crystal & space group & theory & result & measured \\
\hline
PbCu7W8O32 & C2 & r2SCAN+U & formation enthalpy -1.74 eV atom⁻¹ & - \\
Ba3Mo2O6N2 & R-3m & r2SCAN+U ΔSCF, scaled to measurement & estimated lowest 4f→5d absorption energy of Ce³⁺ 3.44 eV & - \\
monoclinic Ti3O4 & #12 & r2SCAN+U & rigidity modulus 81 GPa; modulus of elasticity in tension 207 GPa & - \\
orthorhombic CuAl3O6 & #33 & HSE06 & calculated energy gap 2.32 eV & - \\
monoclinic ordered FeAs0.25P0.75 & #6 & HSE06 & calculated energy gap 0.00 eV & - \\
orthorhombic VMnSn2Sb2(010) surface & #22 & the study of adsorption in HSE06 (starting from r2SCAN+rVV10's structures) & hydrogen adsorption energy calculated with the HSE06 hybrid functional 0.02 eV & - \\
anti-bixbyite Zn3N2 & - & HSE06 & calculated energy gap 0.88 eV & Zn3N2 (cubic anti-bixbyite, Ia-3): optical gap = 1.35 eV (film, optical transmittance and reflectance) \\
monoclinic Sr4CaMgAl4N8 & #5 & an estimate of Ce³⁺'s light (PBEsol ΔSCF and a learned potential's force constants, scaled to measurement) & estimated photon energy of 5d → 4f emission from trivalent cerium 1.79 eV & - \\
tetragonal ordered Sn0.125Ge0.75Si0.125 & #121 & HSE06 & calculated lowest direct bandgap 0.66 eV; calculated band gap including spin-orbit coupling 0.40 eV; mass density 5.07 g/cm³; decomposition energy (negative if stable) 29 meV per atom & - \\
ZnSc2O4 spinel & - & r2SCAN0 & calculated lowest direct bandgap 6.10 eV; mass density 4.43 g/cm³; decomposition energy (negative if stable) 38 meV per atom & - \\
tetragonal ordered Cs0.25Na0.75InTe2 & #124 & r2SCAN+rVV10 & average volume per atom 32.8 Å³ per atom & - \\
spinel Li2ZnMn3O8 & - & r²SCAN & average volume per atom 9.7 Å³ per atom & volume = 9.82 Å³/atom (diffraction) \\
tetragonal Hf2Pt2In(101) surface & #136 & r²SCAN & CH4 adsorption energy ΔE_ads in the molecular state from r2SCAN -0.20 eV & - \\
fcc Pd & - & r²SCAN & largest atomic magnetic moment 0.44 Bohr magnetons; saturation magnetization 0.32 T; magnitude of the spin polarisation of the Fermi-level density of states 79 %; ferromagnetic stabilization energy relative to the lowest competing magnetic order 11.7 meV per magnetic atom & - \\
hexagonal YBe2 & #191 & r2SCAN+rVV10 & mass density 3.53 g/cm³; decomposition energy (negative if stable) 182 meV per atom; cohesive energy Ec 4.00 eV atom⁻¹; N(EF) 0.80 per eV per atom & - \\
monoclinic Ba2Cu(AsO4)2 & #12 & r2SCAN+U & magnetic moment per atom 0.00 Bohr magnetons per atom & - \\